DFT results

Crystal	Space group	Case	Theory	Result	observed
Al6GaBN8	P-4m2, #115	-1% biaxial strain parallel to (001)	r2SCAN meta-GGA	a 6.026 Å; unit-cell parameter c 4.321 Å; ρ 3.751 g/cm3; average nearest-neighbor distance 1.796 Å; minimum first-shell distance around Ga 1.939 Å; longest Ga bond length in the first coordination shell 1.939 Å	-
AuAsTe4	C2/m	at 6 GPa	r2SCAN meta-GGA	a 12.45 Å; b lattice parameter 4.137 Å; unit-cell parameter c 6.987 Å; ρ 8.662 g/cm3; average nearest-neighbor distance 2.804 Å; minimum first-shell distance around Te 2.785 Å	-
Al3B2P3As2	R3m, #160	-0.75% biaxial strain parallel to (0001)	HSE06 hybrid DFT	a 3.631 Å; unit-cell parameter c 45.97 Å; ρ 3.277 g/cm3; average nearest-neighbor distance 2.175 Å; minimum first-shell distance around As 2.075 Å; longest As bond length in the first coordination shell 2.467 Å	-
C40 vanadium disilicide	P6_222, #180	-	r2SCAN meta-GGA	a 4.532 Å; unit-cell parameter c 6.321 Å; ρ 4.746 g/cm3; average nearest-neighbor distance 2.472 Å	a = 4.56, c = 6.36 Å (C40), density = 4.71 g/cm³ (CrSi2 type, X-ray density)
ZrMoCN	P-6	-	r2SCAN meta-GGA	a 5.345 Å; unit-cell parameter c 5.901 Å; ρ 7.275 g/cm3; average nearest-neighbor distance 2.090 Å	-
Pd2ZrO6	P-31m, #162	-	r2SCAN meta-GGA	a 5.092 Å; unit-cell parameter c 4.529 Å; ρ 6.531 g/cm3; average nearest-neighbor distance 2.002 Å	-
Ag6TaNbS8	P-4m2	-	r2SCAN meta-GGA	a 8.582 Å; unit-cell parameter c 6.068 Å; ρ 4.375 g/cm3; average nearest-neighbor distance 2.410 Å; average nearest-neighbor distance around Ag (CN = 4) 2.545 Å	-
titanium orthosilicate (TiSiO4)	I-4, #82	+1.5% biaxial strain parallel to (001)	DFT (PBEsol)	a 5.662 Å; unit-cell parameter c 7.710 Å; ρ 1.881 g/cm3; average nearest-neighbor distance 1.655 Å; longest O bond length in the first coordination shell 1.799 Å; out-of-plane strain normal to (001) -2.272 %	-
InGaTe	P3m1	-	r2SCAN meta-GGA	a 4.228 Å; unit-cell parameter c 5.325 Å; ρ 6.288 g/cm3; average nearest-neighbor distance 2.942 Å; minimum first-shell distance around In 2.999 Å; longest In bond length in the first coordination shell 3.151 Å	-
MgBi4O8	P-1	-	r2SCAN meta-GGA	a 6.262 Å; b lattice parameter 6.269 Å; unit-cell parameter c 6.450 Å; ρ 8.290 g/cm3; average nearest-neighbor distance 2.141 Å	-
YScSe2	R-3m	-	DFT (PBEsol)	a 3.918 Å; unit-cell parameter c 19.24 Å; ρ 5.684 g/cm3; average nearest-neighbor distance 2.743 Å	-
Ga3In2BP6	Pmm2, #25	-	r2SCAN meta-GGA	a 3.819 Å; b lattice parameter 3.819 Å; unit-cell parameter c 16.77 Å; ρ 4.316 g/cm3; average nearest-neighbor distance 2.340 Å	-
Ga4In3P6As	R3m, #160	-	HSE06 hybrid DFT	a 4.017 Å; unit-cell parameter c 69.14 Å; ρ 4.559 g/cm3; average nearest-neighbor distance 2.417 Å; minimum first-shell distance around As 2.462 Å; longest As bond length in the first coordination shell 2.633 Å	-
SiN2	Pa-3	-	r2SCAN meta-GGA	a 4.440 Å; ρ 4.257 g/cm3; average nearest-neighbor distance 1.612 Å; minimum first-shell distance around N 1.472 Å; longest N bond length in the first coordination shell 1.472 Å	a = 4.437 Å
Ag2GaAlS4	I-4	-	r2SCAN meta-GGA	a 5.738 Å; unit-cell parameter c 10.36 Å; ρ 4.290 g/cm3; average nearest-neighbor distance 2.336 Å	-
ZrBi2BaO6	R-3, #148	3 GPa	r2SCAN meta-GGA	a 6.352 Å; unit-cell parameter c 14.44 Å; ρ 7.330 g/cm3; average nearest-neighbor distance 2.192 Å; minimum first-shell distance around O 2.104 Å; longest O bond length in the first coordination shell 2.104 Å	-
PtCaGe	Imm2, #44	4.5 GPa	r2SCAN meta-GGA	a 4.297 Å; b lattice parameter 7.156 Å; unit-cell parameter c 7.389 Å; ρ 8.999 g/cm3; average nearest-neighbor distance 2.666 Å; minimum first-shell distance around Pt 2.505 Å	-
La2Ni2Zn	Immm	-	r2SCAN meta-GGA	a 4.402 Å; b lattice parameter 5.480 Å; unit-cell parameter c 8.430 Å; ρ 7.522 g/cm3; average nearest-neighbor distance 2.710 Å	a = 4.381, b = 5.459, c = 8.605 Å (single crystal, single-crystal diffraction, on the paper's own axes)
CdSn2ZnO4	Pm	-	HSE06 hybrid DFT	a 4.848 Å; b lattice parameter 3.281 Å; unit-cell parameter c 7.893 Å; ρ 6.339 g/cm3; average nearest-neighbor distance 2.037 Å; lattice angle β of the conventional cell 90.91 °	-
zinc metastannate (ZnSnO3)	C2/m, #12	-	r2SCAN meta-GGA	a 12.83 Å; b lattice parameter 3.226 Å; unit-cell parameter c 6.079 Å; ρ 6.320 g/cm3; average nearest-neighbor distance 1.959 Å; lattice angle β of the conventional cell 104.2 °	-
Ti2PbO2	I4/mmm	-	r2SCAN meta-GGA	a 3.503 Å; unit-cell parameter c 12.08 Å; ρ 7.506 g/cm3; average nearest-neighbor distance 2.250 Å; average nearest-neighbor distance around Ti (CN = 4) 2.013 Å	-
V4NiPd	P2/m	-	r2SCAN meta-GGA	a 3.963 Å; b lattice parameter 3.243 Å; unit-cell parameter c 6.348 Å; ρ 7.901 g/cm3; average nearest-neighbor distance 2.560 Å; average nearest-neighbor distance around Ni (CN = 12) 2.655 Å	-
ScIrZn2	I4/mmm	-	r2SCAN meta-GGA	a 3.925 Å; unit-cell parameter c 7.859 Å; ρ 10.09 g/cm3; average nearest-neighbor distance 2.775 Å	-
Nb5Ta2	R-3m, #166	-	r2SCAN meta-GGA	a 4.672 Å; unit-cell parameter c 20.04 Å; ρ 10.87 g/cm3; average nearest-neighbor distance 2.847 Å	-
CsRbAs2F8	C2	-	DFT (PBEsol)	a 12.57 Å; b lattice parameter 4.787 Å; unit-cell parameter c 8.224 Å; ρ 3.584 g/cm3; average nearest-neighbor distance 2.025 Å; lattice angle β of the conventional cell 103.1 °	-
TlBa2SbO6	I4/m, #87	12 GPa	HSE06 hybrid DFT	a 5.755 Å; unit-cell parameter c 8.286 Å; ρ 8.432 g/cm3; average nearest-neighbor distance 2.123 Å; minimum first-shell distance around O 1.950 Å; longest O bond length in the first coordination shell 2.162 Å	-
Bi2HfCa	C2/m, #12	-	r2SCAN meta-GGA	a 7.452 Å; b lattice parameter 4.304 Å; unit-cell parameter c 7.826 Å; ρ 8.880 g/cm3; average nearest-neighbor distance 3.052 Å; average nearest-neighbor distance around Hf (CN = 6) 3.001 Å	-
Al2In3P4Sb	Imm2, #44	-0.8% uniaxial deformation along [100]	HSE06 hybrid DFT	a 4.093 Å; b lattice parameter 4.152 Å; unit-cell parameter c 29.43 Å; ρ 4.276 g/cm3; average nearest-neighbor distance 2.487 Å; minimum first-shell distance around In 2.541 Å	-
PdCo3	Immm, #71	-	r2SCAN meta-GGA	a 3.653 Å; b lattice parameter 3.657 Å; unit-cell parameter c 7.198 Å; ρ 9.782 g/cm3; average nearest-neighbor distance 2.564 Å; average nearest-neighbor distance around Pd (CN = 12) 2.571 Å	-
SnSiGe2	P-4m2	at 0.5 GPa	r2SCAN meta-GGA	a 4.101 Å; unit-cell parameter c 5.842 Å; ρ 4.936 g/cm3; average nearest-neighbor distance 2.479 Å; minimum first-shell distance around Ge 2.438 Å; longest Ge bond length in the first coordination shell 2.602 Å	-
Nb3TaC3	R3m, #160	-	r2SCAN meta-GGA	a 3.133 Å; unit-cell parameter c 30.73 Å; ρ 9.449 g/cm3; average nearest-neighbor distance 2.197 Å	-
Ga2Zn3O6	R3m, #160	-	r2SCAN meta-GGA	a 3.185 Å; unit-cell parameter c 41.49 Å; ρ 5.898 g/cm3; average nearest-neighbor distance 1.949 Å	-